Calculated properties

compound; symmetry; case; method; remark; result; experiment
rhombohedral GaYCl₆; R3̄; -; DFT-r2SCAN; -; calculated minimum vertical band gap 3.697 eV; -
monoclinic Hg₃Cd₂S₂Se₃; Cm; -2.4% (100) biaxial strain; B1WC; -; calculated E_gap 0.5 eV; -
tetragonal Cu₂Sc₂S₅; P4₂/m; -; DFT-r2SCAN; without LO-TO splitting; highest-frequency Γ mode without LO–TO splitting 344 cm^-1; -
trigonal Ga₂Co₂Se₅; P3̄m1; at 4.5 GPa; rVV10; -; relative volume change -7.097 %; -
beta-iron disilicide; -; -2% (010) biaxial strain; DFT-HSE06; -; "calculated minimum vertical band gap 1.819 eV; hole effective mass mh* harmonically averaged over directions 0.283 m_e; strain-induced change in total energy 13.38 meV/atom; mean in-plane stress (negative in compression) -9.231 GPa"; unstrained FeSi2 (Cmce): smallest direct gap = 0.83 eV, hole mass = 0.9 m_e (multi-band fit to Udono's measured conductivity)
Mo2WPt6Cu3; Cmmm; -; DFT-HSE06; -; density of states within about 0.4 eV of the Fermi energy 0.408 states/eV per atom; -
rhombohedral Cr₂Ti₂C₃; R3m; -; MACE-MPA-0 (machine-learned potential); -; "VRH shear modulus G 93.83 GPa; Hill Young's modulus EH 244.0 GPa; second-order elastic constant C11 347.2 GPa; second-order elastic constant C12 114.8 GPa; second-order elastic constant C13 135.2 GPa; second-order elastic constant C33 372.4 GPa"; -
orthorhombic Fe₄Au₂Pt; Cmmm; -; DFT-r2SCAN; -; net magnetization 1.7 μ_B/atom; -
trigonal SnLa₂Br₂; P3̄m1; -; HSE12s; -; calculated E_gap 0.3 eV; -
orthorhombic Co₂MnB₄; Immm; -; PET-OMat-S (machine-learned potential); -; "VRH shear modulus G 145.9 GPa; Hill Young's modulus EH 372.6 GPa; Poisson's ratio (Voigt–Reuss–Hill average) 0.277; aggregate compressional wave velocity VP 8.384 km/s; polycrystalline shear wave velocity 4.657 km/s; ΘD (elastic) 784.8 K"; -
Ta2TiVO8; Cmmm; -; PET-OMat-S (machine-learned potential); -; B0 207 GPa; -
CrN; I4/mmm; -; WC; -; "density of states within about 0.4 eV of the Fermi energy 0.746 states/eV per atom; highest spin moment of any atom 2.270 μB"; CrN (NaCl type): ordered moment = 2.4 μB (for Cr, low temperature, neutron diffraction)